Computed values

crystal, symmetry, case, method, remark, result, expt.
SiO2, No. 180, -, HSE06, -, atomic volume 13.7 Å^3/atom, volume = 13.23 Å³/atom (diffraction)
CaNF, No. 5, -, r2SCAN, -, atomic volume 13.2 Å^3/atom, -
Zr2SiN4, No. 187, -, r2SCAN, -, atomic volume 11.3 Å^3/atom, -
VMn, Pm-3m, (221) surface, r2SCAN, -, surface formation energy 2.52 J/m2, -
LaYIn4, No. 51, -, r2SCAN, the magnetic order is undecided, largest site-resolved magnetic moment 0.09 μ_B; saturation magnetization 0.03 T; absolute spin polarisation at the Fermi level 6 %; E(lowest non-FM order) − E(FM) 2 meV per magnetic atom, -
NiNb2N3, No. 189, -, r2SCAN, the magnetic order is undecided, largest site-resolved magnetic moment 0.62 μ_B; saturation magnetization 0.12 T; absolute spin polarisation at the Fermi level 16 %; E(lowest non-FM order) − E(FM) 3.3 meV per magnetic atom, -
Cs3MgInSn3, P21/m, element: In, r2SCAN, -, average screening contribution to the In 3d5/2 shift 0.43 eV, -
Cu2Mg3O5, No. 12, -, r²SCAN+U, -, incompressibility 156 GPa, -
K2Sb2Te3, R-3m, -, rev-vdW-DF2, -, net spin moment 0.00 μB per atom, -
CdAl3Sb5, No. 88, -, r²SCAN+rVV10, -, enthalpy of formation -0.15 eV per atom, -
LaCrGa3, No. 221, -, SCAN, -, atomic volume 20.4 Å^3/atom, -
CuTcN2, P-6m2, -, HSE06, -, theoretical band-gap energy 0.91 eV, -
Zn6Mn2As2Te5, No. 137, -, r²SCAN+rVV10, -, rigidity modulus 27 GPa; modulus of elasticity 71 GPa, -
Mo2MnAlGe5, No. 5, -, PBEsol, -, atomic volume 14.2 Å^3/atom, -
Ba2PF, No. 63, -, r2SCAN, -, net spin moment 0.00 μB per atom, -
NaFeMoO5, No. 156, -, r²SCAN+U, -, theoretical minimum direct energy gap 2.33 eV, -
WNi2B2, No. 12, -, PBEsol, -, net spin moment 0.00 μB per atom, -
NiScRhO5, Cc, -, r²SCAN+U, -, largest site-resolved magnetic moment 1.34 μ_B; saturation magnetization 0.00 T; absolute spin polarisation at the Fermi level 83 %, -
Ba6Si2OS, No. 148, -, HSE06, -, theoretical band-gap energy 1.05 eV, -
InBi, No. 58, -, r²SCAN+rVV10, -, net spin moment 0.00 μB per atom, -
Cs3Sb2Br6Cl3, No. 164, -, r²SCAN+rVV10, -, enthalpy of formation -1.47 eV per atom, -
AgSn2As3, No. 9, -, HSE06, -, theoretical band-gap energy 0.00 eV, -
Hf2Ti5, No. 166, -, PBEsol, -, mass density 7.84 g/cm3; formation energy ΔEcp relative to the most competing phases 64 meV per atom; DOS at the Fermi level 0.97 per eV per atom, -
Cu5FeGa6O13, No. 187, -, r²SCAN+U, -, mass density 6.03 g/cm3; formation energy ΔEcp relative to the most competing phases 48 meV per atom, -